Computed values

- zirconium selenide ZrSe (space group P6$_{3}$/mmc): DFT-LDA (remark: without LO-TO splitting) highest zone-center phonon 236 cm⁻¹
- CdHgSSe (space group P3m1): GGA-PBE volume 28 Å³ per atom
- tantalum germanide Ta$_{5}$Ge$_{3}$ (space group I4/mcm), +3.6% biaxial strain in the (001) plane: GGA-PBEsol density of states within about 0.4 eV of the Fermi level 0.412 states/eV per atom, energy relative to the unstrained cell 46.77 meV/atom, mean in-plane stress, positive in tension 12.13 GPa
- silicon carbide (SiC) (space group P3m1), +1.12% shear strain between [0001] and [1-100]: GGA-PBEsol (remark: without LO-TO splitting) highest zone-center phonon 920 cm⁻¹; vs experiment: unstrained SiC (3C (zinc blende), F-43m): highest zone-centre phonon = 797.5 cm⁻¹ (292 K, FTIR reflectance)
- Ba2TiNbS6 (space group P-3m1): GGA-PBEsol density 4.510 g/cm³, mean distance to the nearest neighbour 2.621 Å, lattice constant a 6.741 Å, lattice constant c 5.686 Å, mean distance from the Nb site to its 6 nearest neighbours 2.452 Å
- strontium zirconium hafnium oxide Sr$_{2}$ZrHfO$_{6}$ (space group P4/mmm): GGA-PBE lowest optical phonon at the zone centre (negative if imaginary) -155.0 cm⁻¹, mean electronic relative permittivity 4.474, long-wavelength refractive index (mean over directions) 2.115, birefringence (extraordinary less ordinary index) 0.001
- Sn3TeSe5 (space group P3m1): PBE+D3(BJ) density of states within about 0.2 eV of the Fermi level 0.188 states/eV per atom
- HfMoN2 (space group Imm2): PET-OMat-S (machine-learned potential) formation energy -1.0 eV per atom
- Ti$_{3}$ZrSi$_{3}$Ge (space group Pm): GGA-PBE density of states within about 0.2 eV of the Fermi level 0.364 states/eV per atom
- MnCoNi$_{2}$ intermetallic (space group Pmmm), +1% uniaxial strain along [001]: CHGNet 0.3.0 (machine-learned potential) volume 11 Å³ per atom
- niobium diselenide (NbSe$_{2}$), isolated sheet, +1.5% uniaxial strain in its plane, at right angles to a shortest lattice vector, other dimensions held: GGA-PBEsol work function 5.6 eV
- wurtzite ZnTe (space group P63mc): GGA-PBEsol elastic constant C33 100.8 GPa, elastic constant C44 19.50 GPa, Poisson's ratio (Hill average) 0.296, longitudinal speed of sound in a polycrystal 3.784 km/s, transverse speed of sound in a polycrystal 2.037 km/s, elastic Debye temperature 223.0 K; vs experiment: ZnTe (F-43m): Poisson's ratio = 0.3, longitudinal speed of sound = 3.8 km/s (298 K); ZnTe (zincblende, F-43m): Debye temperature = 223 K (from elastic constants, low-temperature limit)
- magnesium zinc oxide MgZn$_{7}$O$_{8}$ (space group Pm), -1.6% biaxial strain in the (010) plane: GGA-PBE lattice constant a 7.641 Å, lattice constant b 3.350 Å, lattice constant c 7.642 Å, density 5.192 g/cm³, mean distance to the nearest neighbour 1.989 Å, shortest distance from O to its first shell of neighbours 1.974 Å
- Al$_{2}$AsSb (space group R3m): GGA-PBE electron effective mass 0.09 electron masses
- lead chloride (PbCl$_{2}$), isolated sheet, +4.5% biaxial strain in its plane: GGA-PBEsol energy relative to the unstrained cell 13.05 meV/atom, mean in-plane stress, positive in tension 0.898 N/m
- aluminum nitride (AlN) (space group P6$_{3}$/mmc): optB88-vdW volume 15 Å³ per atom; vs experiment: AlN (P63mc): volume = 10.43 Å³/atom (diffraction)